HSE06 gives CsIF6 [R-3] a calculated band gap E_g of 5.10 eV.
HSE06+BSE gives anatase HfO₂ (at 12 GPa) an E_b^exc of the direct-exciton ground state of 0.551 eV.
MACE-MPA-0 (machine-learned potential) gives Zn₂Cu₄HfMg [P4/mmm, No. 123] a volume per atom of 14.5 Å³/atom.
rVV10 gives ZnSnMg₂O₄ [Pmm2, No. 25] a B_0 of 81 GPa.
HSE06+D3(BJ) gives PdPtSn2S8 [P-1] (+1.2% biaxial strain in the (100) plane) a calculated E_g^dir of 1.631 eV, an E_strained − E_unstrained of 3.493 meV atom⁻¹ and a mean in-plane stress σ_∥ (positive = tensile) of 2.348 GPa.
PBEsol predicts that Ag₄Ta₃Sc [I4mm, No. 107] has a min. optical phonon freq. at Γ (imag. as negative) of 65.54 cm^-1.
revTPSS gives NaMgN [Ama2, No. 40] a volume per atom of 16.9 Å³/atom.
r2SCAN predicts that InCuBe₂Te₄ [I4̄2m, No. 121] (on the lattice of Be2CuGaTe4) (remark: without LO-TO splitting) has an ω_max(Γ) of 476 cm^-1.
optB88-vdW predicts that ZrTiSe4 [P2/m] (+3% biaxial strain in the (100) plane, other dimensions held) (remark: doubtful: the average over energy may be far from the value at the Fermi level itself, and can even change the other way) has a mean density of states in a window of roughly ±0.2 eV centred on E_F of 0.221 states/eV per atom.
GFN1-xTB (tight binding) predicts that B₂AsN [P4̄m2, No. 115] has a calculated E_g^dir of 2.299 eV.
PET-OMAD-S (machine-learned potential) gives CdNa₂Te₂ [P3m1, No. 156] a B_0 of 23 GPa.
MACE-MPA-0 (machine-learned potential) gives ZrTiBSe [P-6m2] a B_0 of 145 GPa.
r2SCAN gives ordered Mg₀.₂Cd₀.₈O [I4/m, No. 87] (-2% biaxial strain in the (100) plane) a volume per atom of 12.1 Å³/atom.
GW (G₀W₀@r2SCAN) gives Ag₃PS₄ [Pmn2₁, No. 31] (+1% biaxial strain in the (100) plane, other dimensions held) a calculated E_g^dir of 2.063 eV. When unstrained Ag3PS4 (Pmn21) is measured, the band gap is 2.43 eV (powder, diffuse reflectance).
HSE06 predicts that L12 Rh₃Sc has a min. optical phonon freq. at Γ (imag. as negative) of 167.7 cm^-1.
r2SCAN gives AgBiSe [Pnma] a volume per atom of 30.9 Å³/atom.
TM predicts that In₂MgGeN₄ [I4̄2m, No. 121] has an effective mass of electrons of 0.11 m₀.
PBEsol gives AlInAg₂O₄ [P3̄m1, No. 164] an isotropic shear modulus μ (Hill approximation) of 39.76 GPa, a polycrystalline Young's modulus (Hill) of 109.1 GPa, an elastic stiffness coefficient c11 of 202.4 GPa, an elastic stiffness coefficient c12 of 85.49 GPa and an elastic stiffness coefficient c13 of 88.81 GPa.
PET-MAD-S 1.6 (machine-learned potential) gives Hg₃Mg₃Se₂S₄ [Cm, No. 8] (on the lattice of Cd3Hg3Se2S4) (remark: without LO-TO splitting) an ω_max(Γ) of 325 cm^-1.
r2SCAN predicts that CrF₆ [R3̄, No. 148] (at 4 GPa) has a calculated band gap E_g of 2.05 eV.
r2SCAN+D4 gives LiH [R3m, No. 160] (-1.5% biaxial strain in the (0001) plane) an E_strained − E_unstrained of 1.306 meV atom⁻¹ and a mean in-plane stress σ_∥ (positive = tensile) of -1.783 GPa.
r2SCAN gives MgGe₂HgTe₄ [P2/m, No. 10] (on the lattice of MgSn2HgTe4) a calculated band gap E_g of 0.00 eV.
rigid-ion Morse (force field) gives Zn₂SrO₃ [Immm, No. 71] a min. optical phonon freq. at Γ (imag. as negative) of 99.03 cm^-1.
PBE0 gives Ag₂PdNiO₄ [P2/m, No. 10] (-1% biaxial strain in the (001) plane) a volume per atom of 12.4 Å³/atom.
MACE-MPA-0 (machine-learned potential) predicts that perovskite RuYO₃ has a min. optical phonon freq. at Γ (imag. as negative) of 58.74 cm^-1.
PBEsol gives Zn₂Cd₂MgO₅ [R3m, No. 160] (remark: doubtful: the gap is so narrow that the bands may be inverted) an orientationally averaged effective hole mass (harmonic average) of 0.275 m₀.
HSE03 predicts that Ag4Si [Cmmm] has a mean density of states in a window of roughly ±0.2 eV centred on E_F of 0.322 states/eV per atom.
PBEsol gives NbTa₂AsP₂ [Amm2, No. 38] (-1% uniaxial strain along [001]) a min. optical phonon freq. at Γ (imag. as negative) of 135.2 cm^-1.
HSE06 gives CdZn4Se4Te [R3m] a volume per atom of 25.4 Å³/atom.
PBEsol gives K₂TeBr₄ [I4/mmm, No. 139] (remark: doubtful) an orientationally averaged effective hole mass (harmonic average) of 3.866 m₀.
rVV10 predicts that HfAg₂Br₂Cl₄ [C2/m, No. 12] has a volume per atom of 26.9 Å³/atom.
HSE06 predicts that ordered OsSi₀.₇₅Ge₀.₂₅ [R3, No. 146] (on the lattice of V4Si3Ge) has a min. optical phonon freq. at Γ (imag. as negative) of 133.0 cm^-1.